Mg2Zn5O7 [Imm2] (Imm2 order with 29% unlike pairs) was studied in DFT-r2SCAN, where its formation energy equals -2.01 eV/atom.
CsO4Cl [P42/nmc] was studied in MACE-MPA-0 (machine-learned potential), where its formation energy equals -0.85 eV/atom. Experiment gives CsO4Cl (Pnma) a formation enthalpy of -443.1 kJ/mol (298.15 K, evaluated thermochemical table).
In2Al3AsSb4 [R3m] was studied in r²SCAN+D3(BJ), where its formation energy equals -0.25 eV/atom.
SrPb2SnTe3S [Pm] was studied in DFT-PBEsol, where its formation energy equals -0.70 eV/atom.
Fe2Pt2PdMn2Ni [C2/m] was studied in r²SCAN+rVV10, where its formation energy equals -0.33 eV/atom.
Within DFT-HSE06, NaPbCoH6 [Cm] (remark: doubtful: it includes the strain energy of another functional's geometry) is found to have a formation energy of 0.01 eV/atom.
Within RPA@r²SCAN, La3HfN2 [I4/mmm] is found to have a formation energy of -0.89 eV/atom.
Within PET-OMAD-S (machine-learned potential), Sr3PtAl2InSi2 [Amm2] is found to have a formation energy of -0.54 eV/atom.
Within DFT (LDA), CsRbLiSb [P21/m] (remark: doubtful: it includes the strain energy of another functional's geometry) is found to have a formation energy of -0.52 eV/atom.
Within DFT (LDA), V2Cr3 [I4/mmm] (remark: doubtful: it includes the strain energy of another functional's geometry) is found to have a formation energy of -0.08 eV/atom.
Within SCAN, fluorite-type PtAl2 [Fm-3m] is found to have a formation energy of -1.17 eV/atom. When it is measured, the formation enthalpy is -252 kJ/mol (quoted from the de Boer and Pretorius compilations).
Sc2MnCuC [P4/mmm] was studied in DFT-r2SCAN (remark: not the ground state; doubtful), where its formation energy equals -0.37 eV/atom.
Within DFT (LDA), HgSnS2 [Amm2] (remark: doubtful: it includes the strain energy of another functional's geometry) is found to have a formation energy of -0.26 eV/atom.
U2Nb [P6/mmm] was studied in LDA+SOC, where its formation energy equals 0.01 eV/atom.
Within rVV10, C3H5NO2 [P-1] is found to have a formation energy of -0.50 eV/atom.
PbPtO3 [Cmcm] was studied in SCAN+rVV10, where its formation energy equals -0.98 eV/atom.
Within optB88-vdW, YInOS2 [P4/nmm] is found to have a formation energy of -2.14 eV/atom.
Pt8Pb [I4/mmm] was studied in SevenNet-l3i5 (machine-learned potential), where its formation energy equals -0.01 eV/atom.
Within DFT-r2SCAN, Hg5Se4Te [R3m] is found to have a formation energy of -0.22 eV/atom.
V2Nb2CN [P3m1] was studied in DFT-PBEsol, where its formation energy equals -0.74 eV/atom.
Within RPA@r²SCAN, AsSb [P63mc] is found to have a formation energy of 0.26 eV/atom.
Within r²SCAN+D3(BJ), MgSnO3 [P4mm] is found to have a formation energy of -1.99 eV/atom.
Si13C [Imm2] was studied in DFT-PBEsol, where its formation energy equals 0.09 eV/atom.
Within DFT-HSE06, CoPd5C2 [C2] is found to have a formation energy of 0.22 eV/atom.